PBE predicts that B32 LiZn has a lattice parameter along the a axis of 6.167 Å, a density of 4.097 g/cc, a mean distance to the closest neighbouring atom of 2.670 Å and a smallest interatomic separation of 2.670 Å. In the lab, it shows a = 6.22 Å (δ'', cF16).

PBE predicts that substitutional Au on the Ag site in L1₂-ordered AgPt₃ (sublattice concentration 1/8) has a lattice parameter along the a axis of 3.997 Å, an avg. dopant–NN distance (12 neighbors) of 2.832 Å and a volume change per atom of 0.120 %.

PBE predicts that lutetium nickel borocarbide (I4/mmm) has a lattice parameter along the a axis of 3.471 Å and a c of 10.55 Å. As measured, it has a = 3.464, c = 10.631 Å (diffraction).

r2SCAN predicts that substitutional F on the O site (3-fold site) in zirconia (Pca2₁) (sublattice concentration 1/16) has a lattice parameter along the a axis of 5.285 Å, a b-axis length of 5.086 Å, a c of 5.131 Å, an avg. dopant–NN distance (3 neighbors) of 2.239 Å and a volume change per atom of 0.873 %.

PBE gives chalcopyrite silver gallium sulfide a lattice parameter along the a axis of 5.784 Å, a c of 10.68 Å, a density of 4.492 g/cc, a mean distance to the closest neighbouring atom of 2.390 Å and a smallest interatomic separation of 2.332 Å. As measured, it has a = 5.755 Å and a density of 4.702 g/cm³ (298 K).

r2SCAN predicts that HfZr₃Ti₂N₆ (Amm2) has a lattice parameter along the a axis of 4.485 Å, a b-axis length of 4.484 Å and a c of 13.45 Å.

PBE gives a (111) film of TiH2 (about 10 Å thick) a lattice parameter along the a axis of 3.127 Å and a thickness between the outermost atoms of 9.440 Å.

r2SCAN predicts that substitutional Te on the Sb site in NaCdSb (Pnma) (doped with 25% tellurium) has a lattice parameter along the a axis of 7.837 Å, a b-axis length of 4.697 Å, a c of 8.901 Å, an avg. dopant–NN distance (9 neighbors) of 3.243 Å and a volume change per atom of 1.531 %.

PBEsol predicts that niobium arsenide (I4₁md) has a lattice parameter along the a axis of 3.441 Å, a c of 11.59 Å, a density of 8.125 g/cc, a mean distance to the closest neighbouring atom of 2.603 Å and a mean bond length at the As site for 6-fold coordination of 2.607 Å. In experiments on NbAs (I41md), a = 3.452, c = 11.68 Å (NbAs type) and the density is 7.93 g/cm³ (tetragonal).

PBEsol predicts that substitutional W on the Mo site (3-fold site) in Hf₂Mo₂C₃ (R3m) (sublattice concentration 1/8) has a lattice parameter along the a axis of 3.121 Å, a c of 30.45 Å, an avg. dopant–NN distance (3 neighbors) of 2.115 Å and a volume change per atom of 0.014 %.

PBEsol predicts that substitutional Cu on the Ni site in NiAs-type nickel(II) telluride ((0001)-oriented, in-plane biaxial strain of +0.5%, 1 of 16 sites doped) has a lattice parameter along the a axis of 3.993 Å, a c of 5.180 Å, an avg. dopant–NN distance (8 neighbors) of 2.665 Å and a volume change per atom of 0.363 %.

PBE gives Pb substituting for Mg in MgAl3B8 (P6/mmm) (1 in 4) a lattice parameter along the a axis of 3.030 Å, a c of 13.76 Å, an avg. dopant–NN distance (12 neighbors) of 2.696 Å and a volume change per atom of 3.823 %.

PBE gives substitutional Sn on the Nb site in B1 niobium carbide (doped with 25% tin) a lattice parameter along the a axis of 4.562 Å, an avg. dopant–NN distance (6 neighbors) of 2.281 Å and a volume change per atom of 5.398 %.

r2SCAN+D3(BJ) gives SnGeS2Se2 (Pm) a lattice parameter along the a axis of 6.031 Å, a b-axis length of 3.623 Å, a c of 6.291 Å, a density of 4.993 g/cc, a mean distance to the closest neighbouring atom of 2.513 Å and an angle β between the conventional lattice vectors a and c of 90.16 degrees.

PBEsol gives AgAl (P6̄m2) (ε_biaxial = +0.8%, strain plane (0001)) a lattice parameter along the a axis of 2.955 Å and a c of 4.326 Å.

PBE gives substitutional Se on the N site (next to 3 In and 3 Sc) in YSc₂In₂N₅ (Cm) (sublattice concentration 1/15) a lattice parameter along the a axis of 11.10 Å, a b-axis length of 3.356 Å, a c of 8.222 Å, an avg. dopant–NN distance (6 neighbors) of 2.600 Å and a volume change per atom of 4.913 %.

PBE predicts that substitutional Sb on the Bi site in beta-bismuth tetratitanate (sublattice concentration 1/4) has a lattice parameter along the a axis of 14.96 Å, a b-axis length of 3.787 Å, a c of 10.38 Å, an avg. dopant–NN distance (5 neighbors) of 2.366 Å and a volume change per atom of 0.539 %.

r2SCAN gives substitutional Ga on the Mg site (site 2 of 3) in Mg₃Cd₃SeTe₅ (P3m1) (sublattice concentration 1/9) a lattice parameter along the a axis of 4.558 Å, a c of 22.26 Å, an avg. dopant–NN distance (4 neighbors) of 2.792 Å and a volume change per atom of 0.108 %.

PBEsol predicts that rock-salt lanthanum antimonide (Fm3̄m) has a lattice parameter along the a axis of 6.452 Å. When it is measured, a = 6.48 Å (NaCl type (B1)).

PBEsol gives Sc2BiFeO6 (R3) a lattice parameter along the a axis of 5.428 Å and a c of 14.21 Å.

PBE gives substitutional Ta on the Zr site (site 2 of 2) in Zr₂GeSiO₈ (I4̄) (sublattice concentration 1/4) a lattice parameter along the a axis of 4.850 Å, a c of 10.50 Å, an avg. dopant–NN distance (8 neighbors) of 2.180 Å and a volume change per atom of -1.187 %.

PBEsol gives MgZn3Te4 (Amm2) (under -0.75% of biaxial strain in the (001) plane) a lattice parameter along the a axis of 4.314 Å, a b-axis length of 8.652 Å and a c of 12.46 Å.

PBEsol gives Nb substituting for Zr (site 2 of 2) in HfZr3O8 (Amm2) (1 in 6) a lattice parameter along the a axis of 3.579 Å, a b-axis length of 7.148 Å, a c of 10.26 Å, an avg. dopant–NN distance (4 neighbors) of 1.997 Å and a volume change per atom of -0.801 %.

PBEsol gives Sb substituting for Cd in MgCdSn2O6 (R3) (1 in 4) a lattice parameter along the a axis of 5.439 Å, a c of 14.43 Å, an avg. dopant–NN distance (6 neighbors) of 2.313 Å and a volume change per atom of 1.528 %.

PBE gives substitutional Au on the Pt site in L10 iron platinum (P4/mmm) (biaxial ε∥ = +1.6% on (001), 12.5% Au) a lattice parameter along the a axis of 2.767 Å, a c of 3.733 Å, an avg. dopant–NN distance (12 neighbors) of 2.748 Å and a volume change per atom of 0.667 %.

PBE+D3(BJ) gives Al4Te2SeS (P3m1) a lattice parameter along the a axis of 3.860 Å and a c of 16.46 Å.

PBEsol gives divanadium nitride (I4₁/amd) a lattice parameter along the a axis of 3.966 Å, a c of 7.950 Å, a density of 6.156 g/cc, a mean distance to the closest neighbouring atom of 1.928 Å and a smallest interatomic separation of 1.928 Å. In experiments on V2N (P-31m), the density is 5.99 g/cm³ (specific gravity).

PBEsol predicts that substitutional Si on the Ga site (site 2 of 2) in Ga₂AlP₃ (P3m1) (doped with 12.5% silicon) has a lattice parameter along the a axis of 3.857 Å, a c of 9.340 Å, an avg. dopant–NN distance (4 neighbors) of 2.288 Å and a volume change per atom of -0.767 %.

PBEsol predicts that Pb substituting for Pt in PtNi3Al4 (C2/m) (1 in 4) has a lattice parameter along the a axis of 5.940 Å, a b-axis length of 11.73 Å, a c of 2.936 Å, an avg. dopant–NN distance (14 neighbors) of 2.838 Å and a volume change per atom of 3.160 %.

r2SCAN predicts that 4H-silver (P6₃/mmc) has a lattice parameter along the a axis of 2.906 Å, a c of 9.483 Å, a density of 10.33 g/cc, a mean distance to the closest neighbouring atom of 2.905 Å and a smallest interatomic separation of 2.905 Å. As measured, it has a = 2.886, c = 10 Å (diffraction). As measured, Ag (phase not stated) has a density of 10.5 g/cm³ (293 K, cubic).

PBE gives thortveitite-type Cd2As2O7 (C2/m) a lattice parameter along the a axis of 7.140 Å, a b-axis length of 9.247 Å, a c of 4.963 Å, a density of 5.045 g/cc, a mean distance to the closest neighbouring atom of 1.822 Å and an angle β between the conventional lattice vectors a and c of 102.1 degrees. As measured, it has a = 6.945, b = 9.037, c = 4.853 Å (X-ray diffraction, on the paper's own axes).

PBE predicts that NiFe (P4/nmm) has a lattice parameter along the a axis of 2.487 Å, a c of 7.299 Å, a density of 8.428 g/cc, a mean distance to the closest neighbouring atom of 2.487 Å and a smallest interatomic separation of 2.487 Å. When NiFe (tetrataenite, P4/mmm) is measured, the density is 8.28 g/cm³.